{"compound": "orthorhombic Ti3BO", "space_group": "Cmcm", "method": "r2SCAN meta-GGA", "volume [Å³ per atom]": 11.5}
{"compound": "hexagonal scandium aluminate (ScAlO3)", "space_group": "P63/mmc", "method": "HSE06 hybrid DFT", "volume [Å³ per atom]": 10.3, "experimental value": "ScAlO3 (Pnma): volume 9.30 Å³/atom (diffraction)"}
{"compound": "orthorhombic Zn2GaO2(BO3)", "space_group": "Pbam", "method": "HSE06 hybrid DFT", "volume [Å³ per atom]": 9.6}
{"compound": "hexagonal Mn2Si", "space_group": "P63/mmc", "method": "r2SCAN meta-GGA", "volume [Å³ per atom]": 12.6}
{"compound": "tetragonal Cs2CaH2F2", "space_group": "I4/mmm", "method": "r2SCAN+rVV10", "volume [Å³ per atom]": 22.1}
{"compound": "triclinic Cu2ZnSnSeS3", "space_group": "P1", "method": "r2SCAN meta-GGA", "volume [Å³ per atom]": 20.6}
{"compound": "trigonal BaPaTaO6", "space_group": "P312", "method": "r2SCAN meta-GGA", "volume [Å³ per atom]": 17.2}
{"compound": "monoclinic copper(II) nitrate (Cu(NO3)2)", "space_group": "P21/c", "method": "r2SCAN+U+rVV10", "volume [Å³ per atom]": 11.2, "experimental value": "Cu(NO3)2 (Pmn21): volume 12.92 Å³/atom (diffraction)"}
{"compound": "cubic Sr2HfGeO6", "space_group": "Fm-3m", "method": "r2SCAN meta-GGA", "volume [Å³ per atom]": 12.3}
{"compound": "triclinic Ba7MgIr8F48", "space_group": "P1", "method": "r2SCAN meta-GGA", "volume [Å³ per atom]": 14.3}
{"compound": "tetragonal CuGa5S8", "space_group": "P-4", "method": "r2SCAN meta-GGA", "volume [Å³ per atom]": 20.6}
{"compound": "tetragonal CsHf2Sb2O", "space_group": "P4/mmm", "method": "r2SCAN meta-GGA", "volume [Å³ per atom]": 28.4}
{"compound": "tetragonal TaMoS", "space_group": "P4/nmm", "method": "r2SCAN meta-GGA", "volume [Å³ per atom]": 17.6}
{"compound": "tetragonal vanadium pentoxide (V2O5)", "space_group": "P42/m", "method": "r2SCAN+D4", "volume [Å³ per atom]": 11.2, "experimental value": "V2O5 (Pmmn): volume 12.80 Å³/atom (292 K, diffraction)"}
{"compound": "orthorhombic molybdenum monocarbide (MoC)", "space_group": "Fmmm", "system": "spin-restricted", "method": "r2SCAN meta-GGA", "volume [Å³ per atom]": 10.8}
{"compound": "tetragonal In24GeBi22Te", "space_group": "P4mm", "method": "r2SCAN+rVV10", "volume [Å³ per atom]": 30.3}